Computed values

formula; symmetry; case; theory; remark; result; lab value
monoclinic Lu5Re2O12; #12; -; DFT (r2SCAN); -; "largest atom-resolved magnetic moment 0.23 μB; magnetization 0.00 T; energy of the lowest non-ferromagnetic order relative to the ferromagnetic state -3 meV per magnetic atom"; -
AlF3; P4/nmm; -; DFT (r2SCAN); -; compression modulus 118 GPa; AlF3 (R-3c): bulk modulus 53.06 GPa (powder, 295 K, diamond-anvil X-ray diffraction)
monoclinic Ca3AgSn3; #12; -; phonons alone in r2SCAN, at 300 K; -; electron mean free path λ at 300 K (r2SCAN) 11.5 nm; -
stannite Cu2CdSiTe4; #121; -; DFT (r2SCAN); -; electronic part of the relative permittivity at the r²SCAN level 10.79; -
hexagonal V2InC; #194; -; DFT (r2SCAN); -; V/N 13 Å³/atom; -
orthorhombic K3AuTe; #63; (021)-oriented surface; DFT (r2SCAN); perhaps lowered by a distortion; specific surface energy 0.2 J m-2; -
TiNbTc2; Fm-3m; -; DFT (r2SCAN); -; "line resistivity at 8 nm linewidth and 300 K (square cross-section, r2SCAN with any spin-orbit coupling correction) 19.8 micro-ohm cm; Drude momentum relaxation time of electrons at 300 K in r2SCAN, with any spin-orbit coupling correction included 11.2 fs; electrical resistivity due to phonon scattering at 77 K in the Ziman approximation, using r2SCAN with any correction for spin-orbit interaction 1.04 micro-ohm cm; Drude plasma energy at the r2SCAN level, with any correction for the spin-orbit interaction 6.59 eV; phonon-limited TCR at 300 K 0.385 % per K; r2SCAN electrical resistivity anisotropy ratio (max/min, including any SOC correction) 1.00"; -
pyrochlore Ca2Ta2O7; -; -; DFT (r2SCAN); without LO-TO splitting; highest Γ-point phonon frequency 911 cm-1; -